formula; space group; system; theory; remark; result; measured
ErPdHg; P-62m; -; r²SCAN; -; 300 K resistivity of 8-nm-wide square nanowires calculated with the r²SCAN functional 53.0 micro-ohm cm; -
orthorhombic beryllium silicon nitride; Pna2_1; -; r²SCAN; -; magnetization M 0.00 μB per atom; -
ZnSc6N4 (001); I4/mmm; -; r²SCAN; -; surface energy 1.33 J/m²; -
Lu2RhIr; Fm-3m; -; LDA; -; V/N 17.6 Å³ per atom; -
ScAsS; P3m1; spin-orbit: if heavy; r2SCAN with the coupling to phonons; -; Sommerfeld coefficient γ (r2SCAN, SOC-corrected where applicable) 3.35 mJ/(mol K²); -
Se5S; P2/c; temperature: 600, bands: hse06, carriers: holes, doping: 19; perturbation theory (r2SCAN); -; electronic contribution to the dielectric constant as entered in AMSET 6.9; -
ordered TiW1.5Mo2.5Re2; P4/mmm; -; PBEsol; -; "modulus of elasticity in shear 136 GPa; E 354 GPa"; -
PdPb; P6_3/mmc; -; r²SCAN; -; calculated energy gap 0.00 eV; -
U2Re2C3; C2/m; -; r²SCAN; -; "modulus of elasticity in shear 123 GPa; E 302 GPa"; -
KAuBiBr (0001); P-3m1; -; r²SCAN; -; H2O adsorption energy (r2SCAN) -0.37 eV; -
Sr7LaTa4Nb2V2O24; C2; -; r²SCAN; -; E_f -3.17 eV per atom; -
TiSnF6 (11-3); C2; -; PBEsol; -; surface energy 0.15 J/m²; -
Sr3Nb3Mo4S14F3; P1; compare: mixture; RPBE; -; "V_RPBE 21.18 Å³ per atom; RPBE formation energy -1.515 eV per atom"; -
Zn2AuGaTe4; I-42m; temperature: 600, bands: hse06, carriers: holes, doping: 19; AMSET without the carriers' screening of phonons (r2SCAN's bands fitted to HSE06's, with spin-orbit coupling); -; "AMSET thermopower at 600 K for 10¹⁹ cm⁻³ hole doping 354 μV K⁻¹; maximum p-type power factor at 600 K from AMSET 19.1 μW/(cm K²); AMSET best-axis power factor S²σ at optimal hole doping at 600 K 19.7 μW/(cm K²); ratio of the maximum p-type power factor along the best axis to the worst-axis power factor at the same carrier concentration (AMSET, 600 K) 1.1; figure of merit zT at 600 K and optimal hole doping, using an assumed value of κl 0.72"; -
ordered Sn0.75Ge0.25S; R3; -; r2SCANh; -; calculated energy gap 2.37 eV; Sn0.75Ge0.25S (Pnma): band gap 1.27 eV (nanostructure, diffuse reflectance)
Zr2Nb2Zn; I4/mmm; spin-orbit: if heavy; r2SCAN with the coupling to phonons; -; Sommerfeld coefficient γ (r2SCAN, SOC-corrected where applicable) 28.31 mJ/(mol K²); -
Cu7MgGe8O24; P2/m; temperature: 300; r²SCAN; without scattering by spins; κL (avg., isotopically pure, 300 K, r2SCAN-BTE) 7.08 W/mK; -
Hf(CN2)2 (hafnium carbodiimide); C2/c; -; r2SCAN+rVV10; -; "modulus of elasticity in shear 16 GPa; E 42 GPa"; -
Mg2FeGaAl2O8; Imm2; -; r2SCAN+U; -; V/N 9.8 Å³ per atom; -
LiPd3H4 (021); Pbam; -; r²SCAN; -; work function φ 4.61 eV; -
Li2Ga (110); Cmcm; -; r²SCAN; -; surface energy 0.73 J/m²; -
Co4IrPt; P4/mmm; -; r²SCAN; -; E_f 0.00 eV per atom; -
CaCoRh2O5; Cmcm; -; r2SCAN+U; -; V/N 10.8 Å³ per atom; -
Zr3Al2; P4_2/mnm; -; PBEsol; -; magnetization M 0.00 μB per atom; -
Zn4W4Mo3N14; P-6m2; -; r²SCAN; -; K0 304 GPa; -
rhombohedral nickel trifluoride; R-3c; -; r²SCAN; -; K0 60 GPa; -
ZrMo2O8 (zirconium molybdate); C2/m; -; r²SCAN; relaxed again to a c axis 8% shorter than its try's; electronic part of the relative permittivity (εel) 4.22; -
NaLuCd2Te4; P-3m1; -; r²SCAN; -; calculated energy gap 1.56 eV; -
Ni2GaO4 (010); Pmma; -; r²SCAN; -; surface energy 1.54 J/m²; -
Mo8O15N; P1; wavelength: 555, thickness: 200; r²SCAN; -; "lowest principal plasma energy 1.53 eV; middle principal plasma frequency normalised by the highest 0.94; spectral reflectance at 555 nm 19 %; plasmonic quality factor −ε1/ε2 at 555 nm 0.00; L* 53; colour coordinate a* 9"; -
Li6LaAs3; R-3m; (10-14) surface; r²SCAN; -; surface energy 0.61 J/m²; -
CsCl-type PdIn; -; -; r2SCAN+rVV10; -; "mass per unit volume 10.69 g/cm^3; energy above the lowest-energy combination of other phases -7 meV per atom; crystal binding energy relative to isolated atoms 4.13 eV per atom; electronic density of states at the Fermi level N(EF) 0.31 per eV per atom"; -